rMS-RPBEl gives cubic TaTi₂ intermetallic [Fd3̄m, cubic] a net magnetic moment μ of 0.7 μ_B/atom.
HSE06 hybrid DFT predicts that MgMnRu2 [R-3m] (+3% biaxial strain in the (0001) plane) has a net magnetic moment μ of 0.3 μ_B/atom.
DFT (PBEsol) gives TmCsTe2 [R-3m] a net magnetic moment μ of 0.4 μ_B/atom.
BEEF-vdW gives rhombohedral TlCoF₆ (thallium cobalt fluoride) [R3̄, rhombohedral] a net magnetic moment μ of 0.5 μ_B/atom.
DFT (PBEsol) gives hexagonal BaCF₂MnO₃ [P6₃/m, hexagonal] (magnetic ordering: ferromagnetic) a net magnetic moment μ of 0.6 μ_B/atom.
optPBE-vdW predicts that monoclinic Ni₂Fe intermetallic [P2/m, monoclinic] ([010], [001] shear strain component = +3.6%) has a net magnetic moment μ of 1.3 μ_B/atom. Measurements on unstrained Ni2Fe (alloy, Fm-3m) find a saturation moment per atom of 1.444 μB (2 K, SQUID).
r2SCAN meta-GGA gives Fe2Mn5Ni3 [C2/m] (on the lattice of Fe2Pt5Ni3) a net magnetic moment μ of 2.6 μ_B/atom.
DFT (PBEsol) gives trigonal Cr₂TiW₂N₅ (chromium titanium tungsten nitride) [P3m1, trigonal] (ordered, space group P3m1, 10% unlike pairs) a net magnetic moment μ of 0.0 μ_B/atom.
r2SCAN+SOC predicts that orthorhombic KNp₂Te₆ (potassium neptunium telluride) [Immm, orthorhombic] ((001) biaxial strain, ε = +3%) (remark: doubtful: the k-mesh, or the interpolation on it, may be too coarse) has a net magnetic moment μ of 0.7 μ_B/atom.
WC gives L12 Fe3Pt [Pm-3m] a net magnetic moment μ of 2.0 μ_B/atom. Experiment gives it a saturation moment per atom of 2.2 μB (Cu3Au (L1_2) type, ordered, extrapolated to 0 K, magnetization).
HISS gives hexagonal NbFeAs (niobium iron arsenide) [P6̄2m, hexagonal] (remark: not the ground state) a net magnetic moment μ of 0.9 μ_B/atom.
BEEF-vdW predicts that MnFe5CoGe [P2/m] has a net magnetic moment μ of 1.9 μ_B/atom.
BLYP predicts that rhombohedral Ba₆N₆ORe₂ [R3̄, rhombohedral] ((0001) biaxial strain, ε = +1.6%) has a net magnetic moment μ of 0.0 μ_B/atom.
HISS predicts that cubic TiCoNiAl intermetallic [F4̄3m, cubic] (remark: doubtful) has a net magnetic moment μ of 0.5 μ_B/atom.
WC predicts that HfV [Pm-3m] (spins tetrahedral) has a net magnetic moment μ of 0.0 μ_B/atom.
r2SCAN meta-GGA predicts that rhombohedral Sr₃Cr₂N₈ (strontium chromium nitride) [R3̄m, rhombohedral] (in the unit cell of Sr₃Cr₂O₈) has a net magnetic moment μ of 0.5 μ_B/atom.
HSE06 hybrid DFT gives trigonal Ba₂GaFe₃O₈ (barium gallium iron oxide) [P3, trigonal] (remark: not the ground state) a net magnetic moment μ of 1.1 μ_B/atom.
TASK predicts that orthorhombic CoPt₆Pd₅ intermetallic [Cmmm, orthorhombic] has a net magnetic moment μ of 0.5 μ_B/atom.
HSEsol predicts that LaFeO3 [R-3c] has a net magnetic moment μ of 1.0 μ_B/atom. Experiment gives LaFeO3 (orthorhombic perovskite, Pnma) a saturation moment per atom of 0.0088 μB (single crystal, in a saturating field, weak ferromagnetic moment of canted antiferromagnet).
HSE06 hybrid DFT gives CsCrAs2S7 [C2] (on the lattice of CsCrP2S7) a net magnetic moment μ of 0.3 μ_B/atom.
PBEsol+SOC gives hexagonal GdAgIn intermetallic [P6̄2m, hexagonal] a net magnetic moment μ of 2.4 μ_B/atom.
OFR2 gives cubic MnIr₃ intermetallic [Pm3̄m, cubic] a net magnetic moment μ of 0.5 μ_B/atom.
SOGGA predicts that TaCo [Pm-3m] (-1% biaxial strain in the (001) plane) (remark: not the ground state) has a net magnetic moment μ of 0.7 μ_B/atom.
DFT (PBEsol) gives monoclinic CrFe₂Te₄ (chromium iron telluride) [C2/m, monoclinic] a net magnetic moment μ of 0.4 μ_B/atom.